Computed values

At the r²SCAN level, Ca2CuGeSi2 (Fmmm) shows a mean atomic volume of 21 Å³/atom.
According to r²SCAN, Ta$_{6}$Mo$_{5}$Ir intermetallic (Immm) has a mean atomic volume of 17 Å³/atom.
Measurements on YMg (Pm-3m) find a volume of 27.65 Å³/atom (diffraction). According to r²SCAN, B2 YMg has a mean atomic volume of 28 Å³/atom.
According to r²SCAN, K$_{5}$VO$_{4}$F$_{2}$ (Amm2) has a mean atomic volume of 19 Å³/atom.
At the r2SCAN+rVV10 level, C$_{18}$H$_{30}$O$_{2}$ (P-1) shows a mean atomic volume of 8 Å³/atom.
At the r²SCAN level, LiAg$_{2}$CdCl$_{6}$ (lithium silver cadmium chloride) (R3) shows a mean atomic volume of 23 Å³/atom.
At the r²SCAN level, PbHfGe$_{2}$O$_{7}$ (C2) shows a mean atomic volume of 14 Å³/atom.
At the r²SCAN level, MnRuIrGe (manganese ruthenium iridium germanide) (F-43m) shows a mean atomic volume of 14 Å³/atom.
According to r²SCAN, ScFe2P2 (I4/mmm) has a mean atomic volume of 13 Å³/atom.
According to r²SCAN, LiTa$_{4}$O$_{8}$ (lithium tantalum oxide) (Cm) has a mean atomic volume of 12 Å³/atom.
According to r²SCAN, ScAl3 (P63/mmc) has a mean atomic volume of 17 Å³/atom.
According to r2SCAN+rVV10, KTlSr$_{2}$Cl$_{6}$ (potassium thallium strontium chloride) (R3) has a mean atomic volume of 33 Å³/atom.
According to r²SCAN, Ca$_{2}$Ni$_{3}$Ga$_{4}$ intermetallic (Fmmm) has a mean atomic volume of 17 Å³/atom.
Experiment gives CaSnO3 (Pm-3m) a volume of 10.97 Å³/atom (diffraction). At the r²SCAN level, CaSnO$_{3}$ (calcium tin oxide) (R-3c) shows a mean atomic volume of 13 Å³/atom.
According to r²SCAN, Mg$_{6}$RuGa$_{2}$ intermetallic (P-62m) has a mean atomic volume of 19 Å³/atom.
At the r²SCAN level, MgAu$_{3}$Zn intermetallic (P2$_{1}$/m) shows a mean atomic volume of 17 Å³/atom.
At the r²SCAN level, Rb$_{4}$ThO$_{4}$ (rubidium thorium oxide) (C2/m) shows a mean atomic volume of 23 Å³/atom.
According to r²SCAN, HfAl$_{2}$ intermetallic (I4$_{1}$/amd) has a mean atomic volume of 17 Å³/atom.
At the r²SCAN level, BaCaZn intermetallic (I4mm) shows a mean atomic volume of 37 Å³/atom.
According to r²SCAN, Sc$_{4}$CoGe$_{8}$ (scandium cobalt germanide) (Pmm2) has a mean atomic volume of 18 Å³/atom.
At the r2SCAN+rVV10 level, Tl$_{5}$ScS$_{4}$ (thallium scandium sulfide) (C2/m) shows a mean atomic volume of 27 Å³/atom.
At the r²SCAN level, Co$_{3}$RhGa$_{4}$ intermetallic (Pmmm) shows a mean atomic volume of 12 Å³/atom.
At the r²SCAN level, Pt$_{2}$PdGe (platinum palladium germanide) (Fmmm) shows a mean atomic volume of 15 Å³/atom.
At the r²SCAN level, Cu$_{2}$MgSnSe$_{4}$ (copper magnesium tin selenide) (Pmn2$_{1}$) shows a mean atomic volume of 24 Å³/atom.
At the r²SCAN level, Cs3Pb4F12 (Im-3m) shows a mean atomic volume of 23 Å³/atom.
According to r²SCAN, Ba2PdAu7 (P-4m2) has a mean atomic volume of 24 Å³/atom.
At the r2SCAN+U level, Ba3Cr2PuO9 (P-3m1) shows a mean atomic volume of 14 Å³/atom.
Measurements on ScAu2In (Fm-3m) find a volume of 18.73 Å³/atom (diffraction). According to r²SCAN, ScAu$_{2}$In intermetallic (P4/mmm) has a mean atomic volume of 20 Å³/atom.
According to r²SCAN, LaNbSi (I4/mmm) has a mean atomic volume of 23 Å³/atom.
According to r²SCAN, ordered YMg$_{1.5}$Zn$_{1.5}$ (R3m) has a mean atomic volume of 21 Å³/atom.
According to r²SCAN, Zr$_{7}$In$_{3}$N$_{2}$ (zirconium indium nitride) (Cmmm) has a mean atomic volume of 19 Å³/atom.
At the r²SCAN level, Ir$_{2}$AuBe$_{3}$ intermetallic (P4/mmm) shows a mean atomic volume of 11 Å³/atom.